| crystal | symmetry | case | expt. | functional | mean atomic volume [Å³ per atom] |
|---|---|---|---|---|---|
| Ge1 Si1 | P-3m1, no. 164 | +0.75% (0001) biaxial strain | - | BEEF-vdW | 22.4 |
| AgSi (silver silicide) | Immm, no. 71 | - | - | HSEsol | 17.3 |
| Pd-Pt-Ag compound Pd5PtAg2 | Immm, no. 71 | - | - | r²SCAN | 15.4 |
| SrMgTl2Cl6 | R-3 | - | - | MACE-MPA-0 (machine-learned potential) | 30.1 |
| Mo-Rh-Ni compound Mo3Rh2Ni | P-6m2, no. 187 | - | - | SevenNet-0 (machine-learned potential) | 14.5 |
| Al2 B1 In1 Sb4 | Amm2, no. 38 | - | - | BEEF-vdW | 29.0 |
| CaPtAu2 | P4/mmm | - | - | optPBE-vdW | 19.0 |
| η-AuSn4 | Ccce, no. 68 | - | AuSn4 (Aea2): volume = 24.84 Å³/atom (diffraction) | AM05 | 24.8 |